Simulation summary

compound	symmetry	system	method	calculated band-gap energy [eV]	experiment
Sr4Au4As3P	Imm2	-1.5% biaxial strain in the (001) plane, other dimensions held	HSE06 hybrid DFT	0.68	-
PbTi4O9	C2	on the lattice of PbGe4O9	HSE06 hybrid DFT	4.29	-
InSc₃O₆	R3̄, no. 148	-	r2SCAN meta-GGA	4.64	-
AlZnTa	P4/nmm, no. 129	using the TaAuAl cell parameters	HSE06 hybrid DFT	0.00	-
B3 BeSe	-	ε_biax = -0.5% in the (001) plane	HSE06 hybrid DFT	3.47	unstrained BeSe (F-43m): band gap 4.0 eV
Ba2Zn4Al2SiGe	Amm2	-	vdW-DF3-opt2	0.00	-
SnPb₄S₃Se₂	I4mm, no. 107	-	HSE06 hybrid DFT	0.31	-
Ga2AlNSb2	P3m1	-	LAK	0.00	-
AlNiRuMn	F4̄3m, no. 216	-	DFT (PBEsol)	0.00	-
AgPdSr₂	P4/mmm, no. 123	-	MS2	0.00	-
FeOCl-type ZrNCl	-	-	r2SCAN50	5.77	ZrNCl (R-3m): band gap 3.0 eV
TlTeS	P1, no. 1	-	LAK	1.42	-